First-principles data

Within perturbation theory (r²SCAN), HgZn₂Se₃ (space group Cc) is found to have an electronic permittivity, as AMSET was given it of 7.8.
Sc5As4S (space group Immm) was studied in DFT (r2SCAN), where its net moment equals 0.00 μB per atom.
Within hybrid DFT (HSE06), Na3AgO2 (space group Ibam) is found to have a calculated least direct gap of 2.50 eV.
BaBiSb (space group P2₁/m) was studied in DFT (r2SCAN), where its energy of formation equals -0.85 eV per atom.
CuAlTe₂ (space group I-42d) (temperature: 300) was studied in hybrid DFT (HSE06), where its lattice thermal conductivity along c at 300 K by the Boltzmann equation in HSE06 equals 8.47 W/(m K). When it is measured, the thermal conductivity is 5.6 W/(m K) (300 K, less the electrons' part).
Ta₂Mo₂C₃ (space group C2/m) was studied in the Boltzmann equation for a metal (r²SCAN, scaled by Ziman's formula, with PBEsol's spin-orbit correction), where its phonon-limited resistivity at 77 K by Ziman's formula in r2SCAN, with any correction for spin-orbit coupling equals 6.89 μΩ cm.
AgAlSnS₄ (space group I-4) was studied in r²SCAN+rVV10, where its lattice thermal conductivity in its best direction at 300 K by the Boltzmann equation in r2SCAN equals 2.37 W/(m K).
sillenite Bi₁₂TiO₂₀ was studied in DFT (r2SCAN), where its electronic permittivity by r2SCAN equals 5.80.